formula, space group, method, result, experiment
MgVRhIr, P4mm, DFT (r2SCAN), plasma frequency 5.31 eV; rms Fermi velocity 5.13 ×10⁵ m/s; resistivity times mean free path 9.46 ×10⁻¹⁶ Ω m²; lowest plasma frequency 4.54 eV; highest plasma frequency 6.58 eV; resistivity times mean free path along best axis 6.31 ×10⁻¹⁶ Ω m², -
NdRu₃B₂, P6/mmm, DFT (r2SCAN), volume 13.4 Å³ per atom, volume 13.32 Å³/atom (diffraction)
Sc₂Pt₅Si₃, Cmc2₁, DFT (r2SCAN), "electrons per atom (filled shells, Sc 3d) 1.9; band centre from the Fermi level (filled shells, Sc 3d) -2.65 eV; electrons per atom (filled shells, Pt 5d) 9.0; band centre from the Fermi level (filled shells, Pt 5d) -4.10 eV; electrons per atom (filled shells, Si 3p) 3.0; band centre from the Fermi level (filled shells, Si 3p) -4.47 eV", -
Mg₈Al₃, P1̄, DFT (r2SCAN), volume 21.1 Å³ per atom, -